Computed values

| Formula | Symmetry | System | experimental value | Functional | Remark | Result |
|---|---|---|---|---|---|---|
| hexagonal ordered Hf0.5Zr0.5Ni2Al | P-6m2 | - | - | HSE06 hybrid DFT | - | calculated energy gap 0.00 eV |
| monoclinic ordered RaSr0.5Ca0.5Br4 | C2/m | +2% axial strain in the [010] direction | - | r2SCAN meta-GGA | - | calculated minimum direct band gap 4.797 eV |
| tetragonal ordered Hf1.5Zr1.5Rh2Cu | I4/mmm | - | - | DFT (PBEsol) | - | cell volume per atom 16.9 A^3/atom |
| hexagonal Ga2Zr | P6/mmm | - | - | r2SCAN meta-GGA | - | lowest q = 0 optical phonon frequency ν_opt (minus sign if imaginary) 23.53 cm^-1 |
| Hf2MoPt | P4/mmm | - | - | r2SCAN meta-GGA | - | ρ_ab (phonon-limited, 300 K) 15.04 μΩ cm; phonon-limited resistivity along the c axis at 300 K 22.30 μΩ cm; λ_ep 0.393; electronic MFP λ_e (T = 300 K) 8.176 nm |
| tetragonal SnCuLiMgSe4 | I-4 | - | - | DFT (PBEsol) | - | aggregate shear-wave velocity V_S 1.897 km/s; Θ_D (elastic) 219.0 K |
| tetragonal Pd2ZrSr | P4/mmm | -1% (001) biaxial strain | - | rMS-RPBEl | - | density of states N(E) averaged over approximately E_F ± 0.2 eV 0.642 states/eV per atom; Fermi velocity averaged over the Fermi surface 4.187 10⁵ m/s; ΔE vs. the undeformed cell 2.157 meV atom⁻¹; mean in-plane stress σ_∥ (positive = tensile) -1.396 GPa |
| orthorhombic Mo3V2Ta | Cmmm | - | - | HSE06 hybrid DFT | - | density of states N(E) averaged over approximately E_F ± 0.2 eV 0.582 states/eV per atom |
| cubic MoHf3CN3 | Pm-3m | - | - | DFT (PBEsol) | - | calculated energy gap 0.00 eV |
| tetragonal ordered Ge0.25Si0.75 | P-4m2 | +2.4% axial strain in the [100] direction | - | r2SCAN meta-GGA | - | ΔE vs. the undeformed cell 5.876 meV atom⁻¹; applied uniaxial stress (σ > 0 for tension) 3.818 GPa |
| hexagonal Al2Pt3La | P6/mmm | +2.25% shear, axes [0001] and [11-20] | - | PET-OMAD-S (machine-learned potential) | - | lowest q = 0 optical phonon frequency ν_opt (minus sign if imaginary) -36.22 cm^-1 |
| ZrZn2Sb | I-4m2 | - | - | r2SCAN meta-GGA | - | unit-cell edge length a 4.007 Å; unit-cell edge length c 9.254 Å; ρ 7.684 g/cc; mean nearest-neighbor separation 2.833 Å |
| wurtzite ZnTe | - | - | volume 27.59 Å³/atom (diffraction) | PET-OMat-S (machine-learned potential) | - | cell volume per atom 29.6 A^3/atom |
| tetragonal ordered PdIn0.5Ga0.5 | P4/mmm | - | - | SevenNet-l3i5 (machine-learned potential) | - | cell volume per atom 16.6 A^3/atom |
| BaCaMg | I4mm | - | - | WC | doubtful: it relaxed to a cell whose proportions differ from the given one's by over 8% | lowest q = 0 optical phonon frequency ν_opt (minus sign if imaginary) 102.6 cm^-1 |
| tetragonal CrTa5 | P4/mmm | - | - | HSE06 hybrid DFT | - | ΔH_f 0.17 eV per atom |